Computed values

| formula | symmetry | case | functional | remark | result | measured |
|---|---|---|---|---|---|---|
| IrPt5 | C2/m | - | BEEF-vdW | - | volume 15.7 Å³/atom | - |
| YTa3Al8 | R3m | - | HSE06 hybrid DFT | - | calculated band gap 0.00 eV | - |
| InPSeSn | P3m1 | - | TASK | - | hole mass (harmonic mean over directions) 0.226 m_e | - |
| CHf3N3Nb | P3m1 | - | r2SCAN meta-GGA | - | density of states within about 0.2 eV of the Fermi level 0.222 states/eV per atom | - |
| CaAuCu4 | F-43m | - | PET-MAD-S 1.6 (machine-learned potential) | without LO-TO splitting | top optical phonon 268 cm-1 | - |
| AlB2-type B2Y | P6/mmm | - | r²SCAN+rVV10 | - | volume 12.1 Å³/atom | volume 11.98 Å³/atom (diffraction) |
| Hg2SSe4TeZn4 | C2 | - | PET-MAD-S 1.6 (machine-learned potential) | - | volume 25.2 Å³/atom | - |
| CaPb2MoO6 | C2/m | - | HSE06 hybrid DFT | - | volume 14.2 Å³/atom | - |
| W2Cr3Fe | Amm2 | - | r²SCAN+rVV10 | - | energy of formation 0.28 eV/atom | - |
| PtTa | Cmcm | - | DFT (PBEsol) | - | Poisson's ratio (Hill average) 0.390; longitudinal speed of sound in a polycrystal 4.210 km/s; transverse speed of sound in a polycrystal 1.786 km/s; elastic Debye temperature 237.1 K | - |
| Co4Ga3Ge | P4/mmm | +1% [110] uniaxial strain, lateral dimensions fixed | PBEsol+DMFT | - | calculated band gap 0.00 eV | - |
| Al2Ba2MoO9Sr | P-3m1 | - | rMS-RPBEl | - | calculated band gap 1.74 eV | - |
| CsIK2O | P4/mmm | - | DFT-LDA | doubtful: it includes the strain energy of another functional's geometry | energy of formation -1.45 eV/atom | - |
| P3S2TeY6 | C2/m | [100]–[010] shear strain: +3.38% | r2SCAN meta-GGA | - | lowest optical phonon at the zone centre (negative if imaginary) 98.13 cm⁻¹ | - |
| Ti2S | P63/mmc | - | GFN1-xTB (tight binding) | - | volume 16.8 Å³/atom | Ti2S (Pnnm): volume 14.72 Å³/atom (diffraction) |
| CuNa2O2Rb | I4/mmm | - | r2SCAN meta-GGA | doubtful | hole mass (harmonic mean over directions) 2.711 m_e | - |
| Hf2PdSi2 | Immm | at a pressure of 3 GPa | HSE06 hybrid DFT | without LO-TO splitting | top optical phonon 471 cm-1 | - |
| PtPdGe4 | P4/mmm | on the lattice of PtPdSn4 | DFT (PBEsol) | - | calculated band gap 0.00 eV | - |
| GaGeLa2 | Fm-3m | - | r2SCAN meta-GGA | - | energy of formation -0.67 eV/atom | - |
| HfSiTi | I4/mmm | - | DFT (PBEsol) | - | elastic constant C33 315.9 GPa; elastic constant C44 97.33 GPa; Poisson's ratio (Hill average) 0.289 | - |
| Sr3Sc2O5Te | P4/mmm | - | HSE06 hybrid DFT | - | calculated smallest direct gap 3.363 eV; median energy of the optical transitions 7.795 eV | - |
| NaPbIrH6 | F-43m | - | DFT (PBEsol) | without LO-TO splitting | top optical phonon 1987 cm-1 | - |
| BaCrF6 | R-3m | at a pressure of 4 GPa | DFT-LDA | - | volume 12.3 Å³/atom | BaCrF6 (R-3m) at ambient pressure: volume 13.83 Å³/atom (diffraction) |
| ordered Cd0.5Zn0.5O | Pmn2_1 | - | DFT (PBEsol) | doubtful: the gap is so narrow that the bands may be crossed or inverted | calculated band gap 0.06 eV | - |